rhombohedral Bi (R-3m) / rev-vdW-DF2 / isotropic shear modulus: 15.9 GPa / isotropic Young's modulus: 41.3 GPa / isotropic Poisson's ratio: 0.298 / elastic constant C11: 74.2 GPa / elastic constant C12: 23.1 GPa / elastic constant C13: 23.3 GPa [expt.: shear modulus = 12 GPa (cast), Young's modulus = 32 GPa (in tension), Poisson's ratio = 0.33 (α-As type), C11 = 63.5 GPa (trigonal, single crystal, 293 K, ultrasonic), C12 = 24.7 GPa (single crystal, 301 K, adiabatic), C13 = 24.5 GPa (single crystal, 301 K, adiabatic)]
tetragonal Bi1 Cu1 O1 Se1 (P4/nmm) / HSEsol / isotropic shear modulus: 42.2 GPa / isotropic Young's modulus: 110 GPa / isotropic Poisson's ratio: 0.307 / elastic constant C11: 171 GPa / elastic constant C12: 74.7 GPa / elastic constant C13: 67.2 GPa [expt.: Young's modulus = 76.5 GPa (tetragonal, ZrSiCuAs type), Poisson's ratio = 0.25]
PbFCl-type SrClF / rVV10 / isotropic shear modulus: 26.5 GPa / isotropic Young's modulus: 68.6 GPa / isotropic Poisson's ratio: 0.293 / elastic constant C11: 92.2 GPa / elastic constant C12: 30.5 GPa / elastic constant C13: 43.1 GPa [expt.: C11 = 93.8 GPa (ultrasonic and Brillouin scattering), C12 = 29.6 GPa (ultrasonic and Brillouin scattering)]
Tl (P63/mmc) / optB88-vdW / isotropic shear modulus: 6.21 GPa / isotropic Young's modulus: 17.4 GPa / isotropic Poisson's ratio: 0.404 / elastic constant C11: 35.6 GPa / elastic constant C12: 28.2 GPa / elastic constant C13: 24.0 GPa [expt.: shear modulus = 2.67 GPa, Young's modulus = 8.3 GPa, Poisson's ratio = 0.46 (hcp), C11 = 41.9 GPa (hexagonal, single crystal, 298 K), C12 = 36.6 GPa (hexagonal, single crystal, 298 K), C13 = 29 GPa (single crystal, 300 K)]
rutile GeO₂ / HSE06 / isotropic shear modulus: 150 GPa / isotropic Young's modulus: 376 GPa / isotropic Poisson's ratio: 0.253 / elastic constant C11: 330 GPa / elastic constant C12: 182 GPa / elastic constant C13: 184 GPa [expt.: shear modulus = 150.9 GPa (rutile, 293 K, Hill average of single-crystal elastic constants, ultrasonic pulse), Young's modulus = 378 GPa (tetragonal, isotropic average), Poisson's ratio = 0.26 (tetragonal), C11 = 337.2 GPa (single crystal, ultrasonics), C12 = 188.2 GPa (rutile structure, 298 K), C13 = 187.4 GPa (rutile structure, 298 K)]
Cs2W3O9(TeO3) (P63) / optB86b-vdW / isotropic shear modulus: 32.7 GPa / isotropic Young's modulus: 82.7 GPa / isotropic Poisson's ratio: 0.266 / elastic constant C11: 161 GPa / elastic constant C12: 61.1 GPa / elastic constant C13: 31.3 GPa
orthorhombic perovskite SmScO₃ / SCAN / isotropic shear modulus: 91.3 GPa / isotropic Young's modulus: 234 GPa / isotropic Poisson's ratio: 0.284 / elastic constant C11: 312 GPa / elastic constant C12: 123 GPa / elastic constant C13: 131 GPa
euclase (BeAlSiO₄(OH)) / PBE0 / isotropic shear modulus: 99.8 GPa / isotropic Young's modulus: 247 GPa / isotropic Poisson's ratio: 0.238 / elastic constant C11: 292 GPa / elastic constant C12: 86.1 GPa / elastic constant C13: 104 GPa
orthorhombic Cl4 Cu1 Rb2 (Cmce) / AM05 / isotropic shear modulus: 7.29 GPa / isotropic Young's modulus: 18.3 GPa / isotropic Poisson's ratio: 0.258 / elastic constant C11: 31.4 GPa / elastic constant C12: 8.1 GPa / elastic constant C13: 8.2 GPa
cubic I1 Li1 (Fm-3m) / optB88-vdW / isotropic shear modulus: 14.2 GPa / isotropic Young's modulus: 35.0 GPa / isotropic Poisson's ratio: 0.234 / elastic constant C11: 38.4 GPa / elastic constant C12: 13.6 GPa / elastic constant C13: 13.6 GPa [expt.: shear modulus = 10.89 GPa (NaCl structure, polycrystal, 298 K, Voigt-Reuss-Hill average of single-crystal constants, from single-crystal elastic constants), Young's modulus = 27.45 GPa (NaCl structure, polycrystal, 298 K, Voigt-Reuss-Hill average of single-crystal constants, from single-crystal elastic constants), Poisson's ratio = 0.261 (rock salt, single crystal, 295 K, Hill average of single-crystal constants, ultrasonic pulse), C11 = 28.5 GPa (NaCl type, 298 K, adiabatic), C12 = 14 GPa (300 K)]
powellite (CaMoO₄) / rVV10 / isotropic shear modulus: 39.3 GPa / isotropic Young's modulus: 102 GPa / isotropic Poisson's ratio: 0.298 / elastic constant C11: 147 GPa / elastic constant C12: 64.3 GPa / elastic constant C13: 52.7 GPa [expt.: shear modulus = 40 GPa, Young's modulus = 103 GPa, Poisson's ratio = 0.29, C11 = 144 GPa (single crystal, 293 K), C12 = 64.8 GPa (single crystal, 293 K), C13 = 46.6 GPa (tetragonal, single crystal, 298 K)]
tetragonal F4 Li1 Y1 (I4₁/a) / B3LYP / isotropic shear modulus: 35.9 GPa / isotropic Young's modulus: 94.0 GPa / isotropic Poisson's ratio: 0.311 / elastic constant C11: 123 GPa / elastic constant C12: 52.6 GPa / elastic constant C13: 60.1 GPa [expt.: shear modulus = 32 GPa, Young's modulus = 75.8 GPa (tetragonal), Poisson's ratio = 0.32, C11 = 121 GPa (single crystal), C12 = 60.9 GPa (tetragonal, single crystal, 298 K), C13 = 52.6 GPa (single crystal)]